First-principles data

| crystal | space group | system | functional | remark | result | lab value |
|---|---|---|---|---|---|---|
| LiSbS2 | R-3 | V_S^{0} center (6-fold site), 48-atom cell, chemical potentials of the pure elements | hybrid DFT (HSE06) | doubtful: it includes the strain energy of another functional's geometry | defect formation energy 1.5 eV | - |
| CaNi5In | C2/m | Au substituting for Ni (6-fold site), 1 in 30 | hybrid DFT (HSE06) | - | N(E) within ~0.4 eV of EF 0.329 states/eV per atom; near-EF spin polarization -1.50 %; total spin moment ms of the cell 13.47 μB; largest local magnetic moment (spin contribution) 0.976 μB | - |
| Pb4SSe3 | P21/m | neutral Se vacancy (site 3 of 3), 32-atom cell, from the pure elements | DFT (r2SCAN) | - | defect formation energy 2.5 eV | - |
| Mg4Co | C2/c | Ni substituting for Co, 1 in 6 | DFT (r2SCAN) | - | N(E) within ~0.4 eV of EF 0.421 states/eV per atom; near-EF spin polarization -21.66 %; total spin moment ms of the cell 6.73 μB; largest local magnetic moment (spin contribution) 1.574 μB | - |
| hafnium germanide (Hf2Ge) | I4/mcm | W_Ge center, 1 of 8 replaced | DFT (r2SCAN) | - | N(E) within ~0.4 eV of EF 0.622 states/eV per atom | - |
| intermetallic SrIrIn2 | Cmcm | Ba_Sr center, 1 of 8 replaced | DFT (r2SCAN) | - | N(E) within ~0.4 eV of EF 0.470 states/eV per atom | - |
| (11-20)-oriented hafnium(IV) nitride surface | R-3m | t_film = 8.5 Å | HSE12 | - | calculated lowest direct bandgap 2.003 eV | bulk Hf3N4 (I-43d): band gap 1.8 eV (at an unstated temperature, by x-ray absorption and emission) |
| Ge6SSe4Te | P1 | V_Se^{0} center (site 2 of 4), calculated in a cell of 24 atoms | hybrid DFT (HSE06) | - | calculated largest gap near EF 0.230 eV; calculated HOMO-LUMO energy gap ΔEHL 0.000 eV | - |
| (0001)-oriented intermetallic Ti4Co3 surface | P63/m | t_film = 6.3 Å | DFT (r2SCAN) | - | mean nearest-neighbour distance 2.351 Å; vertical distance between the film's topmost and bottommost nuclei 4.532 Å; smallest interatomic separation 2.304 Å | - |
| (11-20)-oriented rubidium hexafluorobismuthate surface | R-3 | t_film = 11.7 Å | r2SCAN+SOC | - | E_vac − E_CBM 6.3 eV | - |
| magnesium scandium manganese sulfide (Mg2Sc3MnS8) | R-3m | Bi_Mg center, 1 of 4 replaced | PET-OMat-S (machine-learned potential) | - | substitution energy E_sub 2.6 eV | - |
| (100)-oriented intermetallic Ta6Ru5Rh surface | C2/m | t_film = 12.5 Å | DFT (r2SCAN) | - | work function Φ 4.5 eV | - |
| intermetallic Hf6RuAl2 | P-62m | Ru_Hf^{0} center (13-fold site), calculated in a cell of 27 atoms | DFT-PBEsol | - | N(E) within ~0.4 eV of EF 0.894 states/eV per atom | - |
| chalcopyrite magnesium silicon arsenide | I-42d | Fe_Mg center, 1 of 10 replaced | HISS | - | calculated largest gap near EF 1.934 eV; calculated HOMO-LUMO energy gap ΔEHL 1.934 eV; total spin moment ms of the cell 4 μB; largest local magnetic moment (spin contribution) 3.615 μB | undoped MgSiAs2 (I-42d): band gap 1.83 eV |
| Cu2HfP2 | P-3m1 | (0001) surface, 12.1 Å film | vdW-DF2 | - | N(E) within ~0.2 eV of EF 0.151 states/eV per atom | - |
| rubidium sodium mercury fluoride (RbNaHgF6) | P312 | (11-20) slab, t_film = 8.8 Å | DFT (r2SCAN) | - | E_vac − E_CBM 7.8 eV | - |
| In3Ga4PAs6 | P1 | Ga_As^{0} center (site 2 of 6), calculated in a cell of 28 atoms | DFT (r2SCAN) | - | calculated largest gap near EF 0.296 eV; calculated HOMO-LUMO energy gap ΔEHL 0.000 eV | - |
| scandium palladium aluminum silicide (Sc3Pd2Al3Si) | P-62m | (10-10) slab, t_film = 12.2 Å | DFT-PBEsol | - | work function Φ 3.6 eV | - |
| V3Mo | Cmcm | (010) surface, 8.4 Å film | EV93 | - | work function Φ 4.1 eV | - |
| Al2BAs3 | I-4m2 | V_Al^{0} center, calculated in a cell of 30 atoms | DFT (LDA) | doubtful: the moment doesn't fit the electron count, so bands are partly filled on this k-mesh | total spin moment ms of the cell 0.554 μB; largest local magnetic moment (spin contribution) 0.056 μB | - |
| ordered Ge0.0625Si0.9375 | Pmm2 | Si_i^{0} center, Si-rich environment, 32 atoms per supercell | r2SCAN-L | doubtful: it includes the strain energy of another functional's geometry | defect formation energy 4.4 eV | - |
| intermetallic LaRhNiAl2 | P4/nmm | - | DFT-PBEsol | - | elastic tensor component C33 157.4 GPa; elastic tensor component C44 31.84 GPa; Hill-averaged Poisson ratio 0.356; polycrystalline P-wave velocity 4.877 km s⁻¹; S-wave velocity of the polycrystalline material 2.305 km s⁻¹; Debye temperature from elastic constants 296.1 K | - |
| (110)-oriented intermetallic Ca2AuBi surface | Fm-3m | t_film = 10.6 Å | DFT (LDA) | - | ionization energy 3.6 eV | - |
| (10-10)-oriented Zr6CN2 surface | P-31m | t_film = 9.8 Å | hybrid DFT (HSE06) | - | calculated energy band gap 0.0 eV | - |